Volume, by material and method

C3H5BrN2O (P21/c). Calculations give 10.92 Å³/atom with r2SCAN+rVV10. Experiment gives 11.36 Å³/atom (173 K, diffraction).

beta-GdH2. Calculations give 12.4 Å³/atom with DFT (PBE) and 12.31 Å³/atom with DFT (r2SCAN). Experiment gives 12.43 Å³/atom (diffraction).

MnHP2O7 (P21/c). Calculations give 11.21 Å³/atom with r2SCAN+U. Experiment gives 11.04 Å³/atom (diffraction).

C14H8O2N2Br2 (P-1). Calculations give 10.75 Å³/atom with r2SCAN+rVV10. Measurements give 11.17 Å³/atom (153 K, diffraction).

tetragonal RbO2 (I4/mmm). Calculations give 20.16 Å³/atom with DFT (r2SCAN) and 20.66 Å³/atom with DFT (PBE). Measurements give 21.23 Å³/atom (diffraction).

C11H8N2 (Fdd2). Calculations give 9.75 Å³/atom with r2SCAN+rVV10. Measurements give 10.32 Å³/atom (153 K, diffraction).

gillespite II (BaFeSi4O10). Calculations give 14.17 Å³/atom with r2SCAN+U. Experiment gives 13.62 Å³/atom (diffraction).

C5H8N2S (Cmcm). Calculations give 9.42 Å³/atom with r2SCAN+rVV10. Experiment gives 10.11 Å³/atom (296 K, diffraction).

C4H4CdN10 (Pbcn). Calculations give 10.34 Å³/atom with r2SCAN+rVV10. Measurements give 10.70 Å³/atom (296 K, diffraction).

PuOBr (P4/nmm). Calculations give 21.97 Å³/atom with DFT (r2SCAN), 20 Å³/atom with DFT (PBEsol) and 22 Å³/atom with r2SCAN+U. Measurements give 20.41 Å³/atom (diffraction).

tetragonal PdO (P42/mmc). Calculations give 12.29 Å³/atom with DFT (PBEsol), 12.95 Å³/atom with DFT (PBE) and 12.37 Å³/atom with hybrid DFT (HSE06). Measurements give 12.23 Å³/atom (diffraction).

PbFCl-type EuOCl (P4/nmm). Calculations give 18.22 Å³/atom with DFT (PBE), 17.8 Å³/atom with DFT (r2SCAN) and 17.47 Å³/atom with r2SCAN+rVV10. In the lab it is 17.54 Å³/atom (diffraction).

monoclinic TlGaSe2. Calculations give 27.51 Å³/atom with DFT (PBEsol), 28.62 Å³/atom with DFT (r2SCAN) and 29.29 Å³/atom with PBE0. Measurements give 28.00 Å³/atom (diffraction).

CdPd3O4 (Pm-3n). Calculations give 12.31 Å³/atom with DFT (PBE) and 11.93 Å³/atom with DFT (r2SCAN). In the lab it is 11.83 Å³/atom (diffraction).

CaPdPb (P-62m). Calculations give 24 Å³/atom with DFT (PBE) and 23.22 Å³/atom with DFT (r2SCAN). In the lab it is 23.00 Å³/atom (diffraction).

La2Ni3Si2 (P21/c). Calculations give 18.61 Å³/atom with DFT (PBE) and 18.55 Å³/atom with DFT (r2SCAN). Experiment gives 18.65 Å³/atom (293 K, diffraction).